First-principles data

Ce2PON in P3m1 by DFT-HSE06 → calculated band gap 1.31 eV
BaHF in P-62m, no. 189 by vdW-DF-cx → volume 18.0 Å³ per atom
Cu3TaTe2Se2 (110) surface in Cmm2, no. 35, another cut by r2SCAN+D4 (remark: may be polar) → surface energy 0.68 J/m²
InP/SiGe heterostructure with a cation-first interface and −1% strain in SiGe by DFT-PBEsol → size of the barrier's strain 6.45 %
Al/Si(110) by r2SCAN → electron barrier 0.919 eV [measured: Al on Si: Schottky barrier for electrons = 0.7 eV (n-type, approximate value)]
CsPt2AuS4 in Cmmm, (001) surface by r2SCAN+rVV10 → ionization potential 4.33 eV
Si in Ge(001) under +1.6% strain exposed to Bi at Δμ_Bi = −0.05 eV by DFT-r2SCAN → surface energy 0.359 J/m², clearing potential -0.756 eV, mean surface stress -0.219 N/m, distance to a phase boundary 0.71 eV, segregation energy 0.0763 eV
K3Cu3Sb2 in R-3m, no. 166 by r2SCAN+rVV10 → energy of formation -0.27 eV per atom
BaAgBi in P63/mmc, no. 194 by DFT-r2SCAN → energy of formation -0.80 eV per atom
BaZrN2 in P4/nmm, no. 129 by r2SCAN+rVV10 → energy of formation -1.60 eV per atom
MgMoB4 in P6/mmm, no. 191 by DFT-r2SCAN → net moment 0.00 μB per atom
CsMgPt5Bi2 in P4/mmm by r2SCAN+rVV10 → net moment 0.00 μB per atom
LaYHf2Be5 in P-3m1, no. 164 by DFT-r2SCAN → net moment 0.00 μB per atom
AlOF in Pmmn, no. 59 by DD-r2SCANH → calculated band gap 10.62 eV
gamma-In2S3 by r2SCAN+rVV10 → density 4.78 g/cm³, energy above competing phases 35 meV/atom, cohesive energy 3.64 eV/atom [measured: density = 4.75 g/cm³ (γ, layered, stabilised with As); In2S3 (I41/amd): cohesive energy = 3.45 eV per atom (heats of formation)]
Au/Ir(111) (ε = +1%) by RPBE with the computational hydrogen electrode → overpotential of oxygen reduction 0.830 V
Cs2SiSe3 in C2/m, no. 12 by DFT-r2SCAN → net moment 0.00 μB per atom
Pt3Cu2Ga in P63/mcm, no. 193 by DFT-PBEsol → net moment 0.00 μB per atom
Li2ZrCl6 in R-3, no. 148 by r2SCAN+rVV10 → net moment 0.00 μB per atom
alkoxysilane Me(MeO)SiH2 at 150 °C by B3LYP-D3(BJ) energies with OrbMol vibrations in transition-state theory → log10 of the selectivity for oxide 4.57
Cu3ZnScS4 in R3m by DFT-r2SCAN → volume 17.7 Å³ per atom
Ac2MgO4 in Cmce, no. 64, element: O, temperature: 1200, vacancies: 2 by PET-MAD corrected by r2SCAN, by classical dynamics → activation energy of O's diffusion with 2% of its sites empty, in dynamics under a potential corrected by DFT 0.91 eV
NiCuZn in Cmmm, no. 65 by DFT-r2SCAN → volume 11.6 Å³ per atom
Zr2Ga3 in Fdd2 by DFT-r2SCAN → volume 17.9 Å³ per atom [measured: volume = 17.85 Å³/atom (diffraction)]